Formula, Symmetry, Theory, Result, experiment
tin monosulfide, No. 62, Boltzmann equation in r2SCAN+rVV10, "share of the lattice thermal conductivity that is tunnelling between modes at 300 K by the Boltzmann equation in r2SCAN 5.00 %; ratio of the best direction's lattice thermal conductivity to the worst's at 300 K by the Boltzmann equation in r2SCAN 2.92; lattice thermal conductivity in its worst direction at 300 K by the Boltzmann equation in r2SCAN 1.43 W/(m K); mean width of the phonons, as a share of their frequency, at 300 K by the Boltzmann equation in r2SCAN 2.20 %; mean lattice thermal conductivity at 300 K by the Boltzmann equation in r2SCAN 2.47 W/(m K)", "thermal conductivity 1.23 W/(m K) (polycrystal, 295 K, less the electrons' part, laser flash)"
In2GeTe, No. 122, Boltzmann equation in r2SCAN+rVV10, "share of the lattice thermal conductivity that is tunnelling between modes at 300 K by the Boltzmann equation in r2SCAN 1.84 %; ratio of the best direction's lattice thermal conductivity to the worst's at 300 K by the Boltzmann equation in r2SCAN 1.15; lattice thermal conductivity in its worst direction at 300 K by the Boltzmann equation in r2SCAN 4.88 W/(m K); mean width of the phonons, as a share of their frequency, at 300 K by the Boltzmann equation in r2SCAN 1.04 %; mean lattice thermal conductivity in r2SCAN with dispersion forces at 300 K 5.37 W/(m K)", -
SrCaP2, No. 189, Boltzmann equation in r2SCAN, "share of the lattice thermal conductivity that is tunnelling between modes at 300 K by the Boltzmann equation in r2SCAN 4.00 %; ratio of the best direction's lattice thermal conductivity to the worst's at 300 K by the Boltzmann equation in r2SCAN 1.08; lattice thermal conductivity in its worst direction at 300 K by the Boltzmann equation in r2SCAN 5.10 W/(m K); mean width of the phonons, as a share of their frequency, at 300 K by the Boltzmann equation in r2SCAN 1.40 %; mean lattice thermal conductivity at 300 K by the Boltzmann equation in r2SCAN 5.24 W/(m K)", -
AgMgGaSe3, Cm, Boltzmann equation in r2SCAN+rVV10, "share of the lattice thermal conductivity that is tunnelling between modes at 300 K by the Boltzmann equation in r2SCAN 6.67 %; ratio of the best direction's lattice thermal conductivity to the worst's at 300 K by the Boltzmann equation in r2SCAN 1.92; lattice thermal conductivity in its worst direction at 300 K by the Boltzmann equation in r2SCAN 1.06 W/(m K); mean width of the phonons, as a share of their frequency, at 300 K by the Boltzmann equation in r2SCAN 3.62 %; mean lattice thermal conductivity at 300 K by the Boltzmann equation in r2SCAN 1.47 W/(m K); mean lattice thermal conductivity in r2SCAN with dispersion forces at 300 K in grains of 20 nm 0.795 W/(m K)", -
Li2PtO2, No. 71, Boltzmann equation in r2SCAN, "share of the lattice thermal conductivity that is tunnelling between modes at 300 K by the Boltzmann equation in r2SCAN 2.07 %; ratio of the best direction's lattice thermal conductivity to the worst's at 300 K by the Boltzmann equation in r2SCAN 3.64; lattice thermal conductivity in its worst direction at 300 K by the Boltzmann equation in r2SCAN 7.31 W/(m K); mean width of the phonons, as a share of their frequency, at 300 K by the Boltzmann equation in r2SCAN 3.50 %; mean lattice thermal conductivity at 300 K by the Boltzmann equation in r2SCAN 14.36 W/(m K)", -
Li2CdGeS4, No. 31, Boltzmann equation in r2SCAN, "share of the lattice thermal conductivity that is tunnelling between modes at 300 K by the Boltzmann equation in r2SCAN 2.39 %; ratio of the best direction's lattice thermal conductivity to the worst's at 300 K by the Boltzmann equation in r2SCAN 1.78; lattice thermal conductivity in its worst direction at 300 K by the Boltzmann equation in r2SCAN 3.55 W/(m K); mean width of the phonons, as a share of their frequency, at 300 K by the Boltzmann equation in r2SCAN 1.39 %; mean lattice thermal conductivity in r2SCAN at 300 K 4.98 W/(m K)", -
MgZn2S3, No. 36, Boltzmann equation in r2SCAN+rVV10, "share of the lattice thermal conductivity that is tunnelling between modes at 300 K by the Boltzmann equation in r2SCAN 1.00 %; ratio of the best direction's lattice thermal conductivity to the worst's at 300 K by the Boltzmann equation in r2SCAN 1.17; lattice thermal conductivity in its worst direction at 300 K by the Boltzmann equation in r2SCAN 14.56 W/(m K); mean width of the phonons, as a share of their frequency, at 300 K by the Boltzmann equation in r2SCAN 1.30 %; mean lattice thermal conductivity at 300 K by the Boltzmann equation in r2SCAN 15.70 W/(m K)", -
Ba4OF6, No. 137, Boltzmann equation in r2SCAN, "share of the lattice thermal conductivity that is tunnelling between modes at 300 K by the Boltzmann equation in r2SCAN 7.50 %; ratio of the best direction's lattice thermal conductivity to the worst's at 300 K by the Boltzmann equation in r2SCAN 1.16; lattice thermal conductivity in its worst direction at 300 K by the Boltzmann equation in r2SCAN 3.71 W/(m K); mean width of the phonons, as a share of their frequency, in r2SCAN at 300 K 3.2 %; mean lattice thermal conductivity at 300 K by the Boltzmann equation in r2SCAN 4.11 W/(m K)", -
ilmenite sodium bismuthate, -, Boltzmann equation in r2SCAN, "share of the lattice thermal conductivity that is tunnelling between modes at 300 K by the Boltzmann equation in r2SCAN 3.95 %; ratio of the best direction's lattice thermal conductivity to the worst's at 300 K by the Boltzmann equation in r2SCAN 2.71; lattice thermal conductivity in its worst direction at 300 K by the Boltzmann equation in r2SCAN 2.39 W/(m K); mean width of the phonons, as a share of their frequency, at 300 K by the Boltzmann equation in r2SCAN 2.13 %; mean lattice thermal conductivity at 300 K by the Boltzmann equation in r2SCAN 5.12 W/(m K)", -
CuTaO3, No. 12, Boltzmann equation in r2SCAN, "share of the lattice thermal conductivity that is tunnelling between modes at 300 K by the Boltzmann equation in r2SCAN 10.11 %; ratio of the best direction's lattice thermal conductivity to the worst's at 300 K by the Boltzmann equation in r2SCAN 2.73; lattice thermal conductivity in its worst direction at 300 K by the Boltzmann equation in r2SCAN 1.80 W/(m K); mean width of the phonons, as a share of their frequency, in r2SCAN at 300 K 3.2 %; mean lattice thermal conductivity in r2SCAN at 300 K 3.08 W/(m K)", -
Mg4Te3S, No. 25, Boltzmann equation in r2SCAN+rVV10, "share of the lattice thermal conductivity that is tunnelling between modes at 300 K by the Boltzmann equation in r2SCAN 0.94 %; ratio of the best direction's lattice thermal conductivity to the worst's at 300 K by the Boltzmann equation in r2SCAN 1.37; lattice thermal conductivity in its worst direction at 300 K by the Boltzmann equation in r2SCAN 6.97 W/(m K); mean width of the phonons, as a share of their frequency, at 300 K by the Boltzmann equation in r2SCAN 0.87 %; mean lattice thermal conductivity in r2SCAN with dispersion forces at 300 K 7.91 W/(m K)", -
SrTi(BO3)2, R-3, Boltzmann equation in r2SCAN, "share of the lattice thermal conductivity that is tunnelling between modes at 300 K by the Boltzmann equation in r2SCAN 6.77 %; ratio of the lattice thermal conductivity in r2SCAN at 300 K in the best direction to that in the worst 1.93; lattice thermal conductivity in r2SCAN at 300 K in the worst direction 3.40 W/(m K); mean width of the phonons, as a share of their frequency, in r2SCAN at 300 K 2.3 %; mean lattice thermal conductivity at 300 K by the Boltzmann equation in r2SCAN 5.51 W/(m K)", -
wurtzite-stannite Cu2CdSiSe4, -, Boltzmann equation in r2SCAN, "share of the lattice thermal conductivity that is tunnelling between modes at 300 K by the Boltzmann equation in r2SCAN 4.00 %; ratio of the best direction's lattice thermal conductivity to the worst's at 300 K by the Boltzmann equation in r2SCAN 1.47; lattice thermal conductivity in its worst direction at 300 K by the Boltzmann equation in r2SCAN 2.21 W/(m K); mean width of the phonons, as a share of their frequency, at 300 K by the Boltzmann equation in r2SCAN 3.40 %; mean lattice thermal conductivity in r2SCAN at 300 K 2.86 W/(m K)", -
zinc aluminate spinel, No. 227, Boltzmann equation in r2SCAN, "share of the lattice thermal conductivity that is tunnelling between modes at 300 K by the Boltzmann equation in r2SCAN 3.32 %; ratio of the best direction's lattice thermal conductivity to the worst's at 300 K by the Boltzmann equation in r2SCAN 1.00; lattice thermal conductivity in its worst direction at 300 K by the Boltzmann equation in r2SCAN 29.18 W/(m K); mean width of the phonons, as a share of their frequency, at 300 K by the Boltzmann equation in r2SCAN 0.80 %; mean lattice thermal conductivity in r2SCAN at 300 K 29.2 W/(m K)", "thermal conductivity 27.3 W/(m K) (ceramic, 97.0% dense, xenon flash)"
defect chalcopyrite zinc aluminum telluride, -, Boltzmann equation in r2SCAN, "share of the lattice thermal conductivity that is tunnelling between modes at 300 K by the Boltzmann equation in r2SCAN 0.59 %; ratio of the best direction's lattice thermal conductivity to the worst's at 300 K by the Boltzmann equation in r2SCAN 1.10; lattice thermal conductivity in its worst direction at 300 K by the Boltzmann equation in r2SCAN 6.01 W/(m K); mean width of the phonons, as a share of their frequency, at 300 K by the Boltzmann equation in r2SCAN 0.73 %; mean lattice thermal conductivity in r2SCAN at 300 K 6.2 W/(m K)", -
MgHgTe2, No. 160, Boltzmann equation in r2SCAN, "share of the lattice thermal conductivity that is tunnelling between modes at 300 K by the Boltzmann equation in r2SCAN 3.95 %; ratio of the best direction's lattice thermal conductivity to the worst's at 300 K by the Boltzmann equation in r2SCAN 1.56; lattice thermal conductivity in its worst direction at 300 K by the Boltzmann equation in r2SCAN 1.31 W/(m K); mean width of the phonons, as a share of their frequency, at 300 K by the Boltzmann equation in r2SCAN 5.36 %; mean lattice thermal conductivity at 300 K by the Boltzmann equation in r2SCAN 1.80 W/(m K)", -